[HSE] 6H-SiC: a = 3.074 angstrom, unit-cell parameter c = 15.08 angstrom, density = 3.238 g/cm^3, average nearest-neighbor distance = 1.882 angstrom; vs experiment: a = 3.082, c = 15.118 Å (6H, 298 K), density 3210 kg/m³ (6H, 300 K)
[r²SCAN] cesium gallium chloride Cs2GaCl5 in I4mm: a = 7.555 angstrom, unit-cell parameter c = 9.736 angstrom, density = 3.065 g/cm^3, average nearest-neighbor distance = 2.620 angstrom, mean interatomic distance between cesium and its 10 nearest neighbouring atoms = 3.665 angstrom
[r²SCAN] MnIn intermetallic in P6/mmm, +1% axial strain in the [11-20] direction: a = 5.610 angstrom, unit-cell parameter c = 4.690 angstrom, density = 6.574 g/cm^3, average nearest-neighbor distance = 2.821 angstrom, shortest center-to-vertex distance in the In coordination polyhedron = 2.805 angstrom, longest In bond length in the first coordination shell = 3.252 angstrom
[r²SCAN+D3(BJ)] SnPtS2Se2 in C2/m, +0.8% uniaxial strain along [001]: a = 13.28 angstrom, b = 3.665 angstrom, unit-cell parameter c = 6.396 angstrom, density = 6.370 g/cm^3, average nearest-neighbor distance = 2.479 angstrom, shortest center-to-vertex distance in the S coordination polyhedron = 2.414 angstrom
[r²SCAN] Ca2Pt2Ga in C2/m: a = 7.060 angstrom, b = 8.872 angstrom, unit-cell parameter c = 4.198 angstrom, density = 8.493 g/cm^3, average nearest-neighbor distance = 2.750 angstrom, mean interatomic distance between platinum and its 10 nearest neighbouring atoms = 2.912 angstrom
[r²SCAN] YCuIn intermetallic in P-62m: a = 7.428 angstrom, unit-cell parameter c = 3.944 angstrom, density = 7.066 g/cm^3, average nearest-neighbor distance = 2.834 angstrom, mean interatomic distance between copper and its 9 nearest neighbouring atoms = 2.899 angstrom
[r²SCAN] ScInGa2N4 in P2/m: a = 5.380 angstrom, b = 3.137 angstrom, unit-cell parameter c = 5.395 angstrom, density = 6.864 g/cm^3, average nearest-neighbor distance = 2.161 angstrom, conventional unit-cell parameter β = 109.3 degrees
[GGA-PBEsol] ZrInSeS in R3m: a = 3.587 angstrom, unit-cell parameter c = 24.36 angstrom, density = 5.818 g/cm^3, average nearest-neighbor distance = 2.738 angstrom
[r²SCAN+rVV10] Cd2MnI6 in P-31m: a = 7.286 angstrom, unit-cell parameter c = 6.877 angstrom, density = 5.469 g/cm^3, average nearest-neighbor distance = 2.931 angstrom, mean interatomic distance between iodine and its 3 nearest neighbouring atoms = 2.964 angstrom
[r²SCAN+D3(BJ)] 1T-HfSe2, -1.2% isotropic strain within the (0001) plane: a = 3.706 angstrom, unit-cell parameter c = 6.240 angstrom, density = 7.526 g/cm^3, average nearest-neighbor distance = 2.658 angstrom, shortest center-to-vertex distance in the Se coordination polyhedron = 2.658 angstrom, longest Se bond length in the first coordination shell = 2.658 angstrom; vs experiment: unstrained HfSe2 (P-3m1): a = 3.747 Å, density 7.46 g/cm³
[HSE] Tl2SiSe3 in P-1, -2.4% isotropic strain within the (001) plane: a = 6.947 angstrom, b = 6.932 angstrom, unit-cell parameter c = 8.967 angstrom, density = 6.141 g/cm^3, average nearest-neighbor distance = 2.549 angstrom, shortest center-to-vertex distance in the Si coordination polyhedron = 2.234 angstrom; vs experiment: Tl2SiSe3 (P-1): a = 6.875, b = 6.866, c = 8.731 Å (X-ray diffraction, on the paper's own axes); unstrained Tl2SiSe3 (triclinic, P-1): density 6.49 g/cm³ (X-ray density)
[r²SCAN] Rh7In intermetallic in Fm-3m: a = 7.713 angstrom, density = 12.09 g/cm^3, average nearest-neighbor distance = 2.727 angstrom
[HSE06+D3] SiCl4 in I-43m (remark: doubtful: two programs disagree under rev-vdW-DF2): a = 7.155 angstrom
[r²SCAN] ordered Ba0.5Sr0.5GeO3 in Fm-3m: a = 7.724 angstrom, density = 6.721 g/cm^3, average nearest-neighbor distance = 2.091 angstrom
[r²SCAN] gallium aluminum arsenide GaAl2As3 in Imm2, under 3 GPa pressure: a = 3.965 angstrom, b = 11.89 angstrom, unit-cell parameter c = 5.602 angstrom, density = 4.382 g/cm^3, average nearest-neighbor distance = 2.426 angstrom, shortest center-to-vertex distance in the Al coordination polyhedron = 2.425 angstrom
[HSE] Ba2La4SO7 in R3m, +3% isotropic strain within the (0001) plane: a = 7.775 angstrom, unit-cell parameter c = 17.93 angstrom, density = 5.172 g/cm^3, average nearest-neighbor distance = 2.491 angstrom, shortest center-to-vertex distance in the La coordination polyhedron = 2.428 angstrom, longest La bond length in the first coordination shell = 2.582 angstrom
[r²SCAN] beryllium mercury selenide BeHg4Se5 in I-4: a = 9.395 angstrom, unit-cell parameter c = 5.987 angstrom, density = 7.581 g/cm^3, average nearest-neighbor distance = 2.458 angstrom, shortest center-to-vertex distance in the Hg coordination polyhedron = 2.661 angstrom, longest Hg bond length in the first coordination shell = 2.704 angstrom
[r²SCAN] Sr2AuO2I in R-3m: a = 4.127 angstrom, unit-cell parameter c = 30.34 angstrom, density = 5.913 g/cm^3, average nearest-neighbor distance = 2.395 angstrom, mean interatomic distance between strontium and its 3 nearest neighbouring atoms = 2.440 angstrom
[r²SCAN] ordered Zr0.5Ti0.5PtSi in P-4m2: a = 4.235 angstrom, unit-cell parameter c = 5.995 angstrom, density = 9.042 g/cm^3, average nearest-neighbor distance = 2.580 angstrom, shortest center-to-vertex distance in the Pt coordination polyhedron = 2.551 angstrom, longest Pt bond length in the first coordination shell = 2.639 angstrom
[r²SCAN] IrCuAl2 intermetallic in Cmme: a = 5.069 angstrom, b = 8.055 angstrom, unit-cell parameter c = 5.206 angstrom, density = 9.677 g/cm^3, average nearest-neighbor distance = 2.542 angstrom; vs experiment: a = 5.065 Å (X-ray powder diffraction, on the paper's own axes)
[r²SCAN] SrCaSSe in R3m: a = 4.231 angstrom, unit-cell parameter c = 20.77 angstrom, density = 3.693 g/cm^3, average nearest-neighbor distance = 2.952 angstrom
[r²SCAN] HfCoGe2 in P4/nmm, +1.5% biaxial strain in the (110) plane: a = 3.787 angstrom, unit-cell parameter c = 8.906 angstrom, density = 9.953 g/cm^3, average nearest-neighbor distance = 2.532 angstrom, shortest center-to-vertex distance in the Ge coordination polyhedron = 2.348 angstrom, longest Ge bond length in the first coordination shell = 2.901 angstrom
[r²SCAN] MgCd4O5 in I-4: a = 7.829 angstrom, unit-cell parameter c = 4.982 angstrom, density = 6.025 g/cm^3, average nearest-neighbor distance = 2.082 angstrom, mean interatomic distance between cadmium and its 4 nearest neighbouring atoms = 2.198 angstrom
[r²SCAN] MgLaSn2 in P4/mmm: a = 4.881 angstrom, unit-cell parameter c = 4.537 angstrom, density = 6.156 g/cm^3, average nearest-neighbor distance = 3.332 angstrom
[r²SCAN+D3(BJ)] AsSe2 in C2/m: a = 14.98 angstrom, b = 3.847 angstrom, unit-cell parameter c = 5.705 angstrom, density = 5.055 g/cm^3, average nearest-neighbor distance = 2.373 angstrom, conventional unit-cell parameter β = 111.4 degrees
[r²SCAN] GaAl2N3 in I-4m2, -1.5% uniaxial strain along [001]: a = 3.141 angstrom, unit-cell parameter c = 13.01 angstrom, density = 4.288 g/cm^3, average nearest-neighbor distance = 1.898 angstrom, shortest center-to-vertex distance in the Al coordination polyhedron = 1.887 angstrom, longest Al bond length in the first coordination shell = 1.894 angstrom
[HSE] barium molybdenum oxide BaMoO4 in P21/m: a = 4.763 angstrom, b = 5.910 angstrom, unit-cell parameter c = 7.596 angstrom, density = 4.641 g/cm^3, average nearest-neighbor distance = 1.893 angstrom, conventional unit-cell parameter β = 95.84 degrees; vs experiment: BaMoO4 (I41/a): density 4.975 g/cm³ (298 K)
[r²SCAN] InGeO3 in P-31m: a = 5.316 angstrom, unit-cell parameter c = 5.959 angstrom, density = 5.362 g/cm^3, average nearest-neighbor distance = 1.862 angstrom, mean interatomic distance between germanium and its 3 nearest neighbouring atoms = 1.786 angstrom
[r²SCAN] Rb4Br3I in Cmmm: a = 9.974 angstrom, b = 14.10 angstrom, unit-cell parameter c = 4.983 angstrom, density = 3.358 g/cm^3, average nearest-neighbor distance = 3.485 angstrom, mean interatomic distance between rubidium and its 6 nearest neighbouring atoms = 3.526 angstrom
[r²SCAN] Ti2Nb2CN3 in P4mm: a = 3.080 angstrom, unit-cell parameter c = 8.685 angstrom, density = 6.762 g/cm^3, average nearest-neighbor distance = 2.125 angstrom
[r²SCAN] Ti2VMo2 intermetallic in R-3m: a = 4.425 angstrom, unit-cell parameter c = 13.62 angstrom, density = 7.306 g/cm^3, average nearest-neighbor distance = 2.649 angstrom
[r²SCAN] Hf2Mn3Ga intermetallic in R-3m, +1% isotropic strain within the (0001) plane: a = 4.927 angstrom, unit-cell parameter c = 12.40 angstrom, density = 11.30 g/cm^3, average nearest-neighbor distance = 2.609 angstrom, shortest center-to-vertex distance in the Hf coordination polyhedron = 2.876 angstrom, longest Hf bond length in the first coordination shell = 3.074 angstrom